CHGNet 0.3.0+D3(BJ) (machine-learned potential) gives Ba3In2O6 (I4/mmm) an atomic volume of 17.7 Å^3/atom. Experiment gives Ba3In2O6 (I4/mmm) a volume of 17.29 Å³/atom (diffraction).

GFN1-xTB (tight binding) predicts that orthorhombic ordered GaP₀.₅As₀.₅ (Pmn2₁) has an atomic volume of 23.2 Å^3/atom.

DFT (PBEsol) gives monoclinic Pb₂P₂O₇ (P2₁/c) an atomic volume of 15.5 Å^3/atom. Experimentally, Pb2P2O7 (P-1) has a volume of 13.86 Å³/atom (diffraction).

MACE-MPA-0 (machine-learned potential) predicts that InAl5N6 (Cm) has an atomic volume of 11.4 Å^3/atom.

DFT (PBE) gives trigonal Pd-Au-Bi compound PdAu₂Bi (P3m1) (under an applied pressure of 8 GPa) an atomic volume of 19.4 Å^3/atom.

r2SCAN meta-GGA gives α-Ti (P63/mmc) an atomic volume of 17.3 Å^3/atom. In the lab, it shows a volume of 17.64 Å³/atom (diffraction).

r2SCAN meta-GGA gives cubic titanium germanide (TiGe) (F4̄3m) an atomic volume of 24.7 Å^3/atom.

LDA+U predicts that tetragonal calcium titanium oxide (Ca₃TiO₅) (I4/mcm) has an atomic volume of 12.4 Å^3/atom.

DFT (PBE) predicts that rhombohedral bismuth ruthenium iron oxide (BiRuFe₂O₆) (R3) (under an applied pressure of 2.5 GPa) (remark: not the ground state) has an atomic volume of 11.8 Å^3/atom.

PET-OMat-S (machine-learned potential) predicts that rhombohedral lanthanum iron aluminum oxide (LaFeAl₂O₆) (R32) (remark: not the ground state) has an atomic volume of 10.5 Å^3/atom.

r2SCAN meta-GGA predicts that gallium phosphide (GaP) has an atomic volume of 20.6 Å^3/atom. Experimentally, it has a volume of 20.24 Å³/atom (diffraction).

DFT (PBEsol) gives hexagonal diamond Si (P6₃/mmc) ((101̄0)-plane biaxial strain: -1%) an atomic volume of 19.8 Å^3/atom. When unstrained Si (Fd-3m) is measured, the volume is 20.02 Å³/atom (298 K, diffraction).